Calculated properties

| compound | symmetry | experiment | theory | lattice constant a [Å] | lattice constant b [Å] | lattice constant c [Å] | density [g/cm³] | mean distance to the nearest neighbour [Å] | mean spacing of the layers [Å] |
|---|---|---|---|---|---|---|---|---|---|
| thallous fluoride | Pbcm, #57 | a = 6.096, b = 5.489, c = 5.183 Å (diffraction, on the paper's own axes), density 8.23 g/cm³ (277 K) | r²SCAN+rVV10 | 6.047 | 5.341 | 5.049 | 9.098 | 2.434 | 6.047 |